{"compound": "BaCu₂Te₂", "space_group": "No. 62", "method": "r2SCAN+rVV10", "κL along a at room temperature (BTE, r2SCAN) [W/m·K]": 0.39, "lattice thermal conductivity along the b axis at room temperature (BTE, r2SCAN) [W/m·K]": 0.61, "c-axis lattice thermal conductivity at room temperature from the Boltzmann transport equation with r2SCAN [W/m·K]": 0.51, "r2SCAN BTE mean free path Λ50 at 50% thermal conductivity accumulation at room temperature [nm]": 2.6, "lattice contribution to the thermal conductivity at room temperature (directional average, single isotope per element, r2SCAN + BTE) [W/m·K]": 0.50, "four-phonon contribution to the total scattering rate of heat-carrying phonons at room temperature (BTE, r2SCAN) [%]": 31.3, "expt.": "thermal conductivity = 2.3 W/(m K) (α-BaCu2S2 type, 300 K, as-prepared, degenerate semiconductor), thermal conductivity = 0.9 W/(m K) (α-BaCu2S2 type, 298 K, without added Cu)"}
{"compound": "Er₅Rh₂O₁₂", "space_group": "No. 12", "method": "r2SCAN meta-GGA", "density [g/cc]": 8.52, "decomposition energy (negative if stable) [meV atom⁻¹]": 4}
{"compound": "thortveitite-type In2Ge2O7", "space_group": "C2/m", "method": "r2SCAN meta-GGA", "In s-projected share of the CB edge states [%]": 50.0}
{"compound": "Fe₅Pt₄", "space_group": "No. 139", "method": "r2SCAN meta-GGA", "bulk modulus K [GPa]": 208}
{"compound": "La4Ti2SnO12", "space_group": "R-3", "method": "r2SCAN, of the electrons alone, at long wavelengths", "double refraction": 0.149, "refr. index": 2.251}
{"compound": "Mg₂HgSe₃", "space_group": "No. 36", "method": "HSEsol, of the electrons alone, at long wavelengths", "double refraction": 0.037, "refr. index": 2.318}
{"compound": "Cu₃Mg₂SbO₆", "space_group": "No. 167", "method": "r2SCAN meta-GGA", "inverse absorption coefficient α⁻¹ at 30.4 nm from time-dependent density functional theory [nm]": 19.2, "inverse absorption coefficient α⁻¹ at 58.4 nm from time-dependent density functional theory [nm]": 9.1, "TDDFT reflectance at 30.4 nm [%]": 0.64, "TDDFT reflectance at 58.4 nm [%]": 9, "absorption length ratio L_abs(30.4 nm)/L_abs(58.4 nm)": 2.11}
{"compound": "AgCuSnTe₃", "space_group": "No. 11", "method": "r2SCAN+rVV10", "avg. imaginary dielectric constant from band-to-band transitions (800–2500 nm)": 31.6, "volume-normalized absorption cross-section of a small spherical particle in water, averaged over λ = 700–1350 nm [μm² per μm³]": 7.2, "volume-normalized absorption cross-section of a small spherical particle in water, averaged over λ = 400–700 nm [μm² per μm³]": 14.9}
{"compound": "Ti₃ON₃", "space_group": "No. 217", "method": "r2SCAN with the coupling to phonons", "electronic heat capacity coefficient calculated with r2SCAN, after any correction for spin-orbit interaction [mJ/(mol K²)]": 5.13}
{"compound": "NaInS2", "space_group": "R-3m", "method": "strained cells' stresses (r2SCAN)", "longitudinal (P-wave) modulus fed into AMSET [GPa]": 97}
{"compound": "TiGaGe", "space_group": "No. 63", "method": "isotropic Eliashberg theory in r2SCAN", "isotropic Eliashberg Tc (r2SCAN) [K]": 0.4}
{"compound": "ThCr2Si2-type SrCo₂Si₂", "space_group": "No. 139", "method": "r2SCAN meta-GGA", "frequency increase Δω of the highest Raman mode on a linear contraction of 1% [cm⁻¹]": 6.41}
{"compound": "ordered Hf₀.₅Zr₀.₅C", "space_group": "No. 123", "method": "G0W0@r2SCAN", "G0W0 electron lifetime at 2 eV [fs]": 17.91, "mean free path for inelastic scattering of 2 eV electrons at the G0W0 level [nm]": 17.5, "mean free path for inelastic scattering of 5 eV electrons at the G0W0 level [nm]": 3.2, "G0W0 hole lifetime at 2 eV [fs]": 13.4, "inelastic scattering length of holes at 2 eV in the G0W0 approximation [nm]": 6.4}
{"compound": "Sm₂MnTiO₆", "space_group": "No. 14", "method": "r2SCAN+U", "frequency of the lowest-lying optical mode [cm⁻¹]": 81}
{"compound": "YCoGa₃Ge", "space_group": "No. 63", "system": "(112)-oriented surface, ISPIN = 1", "method": "r2SCAN meta-GGA", "surface formation energy [J m⁻²]": 1.1}
{"compound": "HfSe2S", "space_group": "P21/m", "system": "(001) surface", "method": "r2SCAN+rVV10", "ionisation energy [eV]": 5.8}
{"compound": "La₂NiTiO₆", "space_group": "No. 14", "system": "temperature: 300, mass of: O, mass: 64.0", "method": "Boltzmann equation in r2SCAN+U, with O's mass set to 64", "remark": "without scattering by spins", "orientation-averaged phonon thermal conductivity at room temperature from the Boltzmann transport equation using r²SCAN+U and a modified mass for one element [W/m·K]": 3.24, "κL along the highest-κL direction with one element's mass modified (BTE, r²SCAN+U, 300 K) [W/m·K]": 3.51, "lattice thermal conductivity along the least conductive direction at room temperature (BTE, r2SCAN+U, atomic mass of one element modified) [W/m·K]": 3.04, "r²SCAN+U Boltzmann-transport phonon thermal conductivity anisotropy factor (maximum/minimum) at room temperature with one element's atomic mass altered": 1.15, "mean lattice thermal conductivity κl at room temperature with all elements monoisotopic and one assigned a different mass (Boltzmann transport, r2SCAN with a Hubbard U) [W/m·K]": 3.25, "r²SCAN+U phonon BTE thermal conductivity in the a direction at room temperature with a modified mass for one atomic species [W/m·K]": 3.51}
{"compound": "Pd₃Bi₂S₂", "space_group": "No. 199", "system": "(211)-oriented surface", "method": "r2SCAN meta-GGA", "surface formation energy [J m⁻²]": 0.7}
{"compound": "Ti3Sn", "space_group": "Cmcm", "method": "GGA-PBEsol", "density [g/cc]": 6.28, "decomposition energy (negative if stable) [meV atom⁻¹]": -37, "D(EF) [per eV per atom]": 0.88, "expt.": "Ti3Sn (P63/mmc): density = 6 g/cm³"}
{"compound": "Bi2Al4O9", "space_group": "Pbam", "method": "r2SCAN0", "average volume per atom [Å3/atom]": 12, "expt.": "volume = 11.90 Å³/atom (diffraction)"}
{"compound": "La₄ThSb₅", "space_group": "No. 87", "system": "(310)-oriented surface", "method": "r2SCAN meta-GGA", "surface formation energy [J m⁻²]": 0.6}
{"compound": "NaBa₂LaTi₄O₁₂", "space_group": "No. 139", "method": "r2SCAN meta-GGA", "magnetic moment per atom [μB per atom]": 0.0}
{"compound": "Cd2Sn2Sb3P", "space_group": "C2", "method": "r2SCAN+rVV10", "average volume per atom [Å3/atom]": 32}
{"compound": "Y₄GaS₃", "space_group": "No. 139", "method": "isotropic Eliashberg theory in r2SCAN", "superconducting transition temperature from isotropic Eliashberg theory [K]": 0.0}